Computed values

With BLYP, we obtain for cerium monosulfide [Fm-3m] an atomic volume of 25 Å^3/atom. Experiment gives it a volume of 24.11 Å³/atom (diffraction).